First-principles data

| compound | symmetry | system | functional | calculated bandgap [eV] | experiment |
|---|---|---|---|---|---|
| (110) Y4PtIn3 surface | P4/mmm, no. 123 | 12.5 Å film | DFT-PBEsol | 0.0 | - |
| (001) MgAu6Zn5 surface | Immm, no. 71 | 19.7 Å film | DFT-HSE06 | 0.0 | - |
| ordered Bi2S1.5Te1.5 | Cm, no. 8 | - | DFT (LDA) | 0.3 | Bi2S1.5Te1.5 (alloy, R-3m): band gap 0.2 eV (ARPES at 10-80 K) |
| BaAu2GeTe4 | I222, no. 23 | - | optPBE-vdW | 0.2 | - |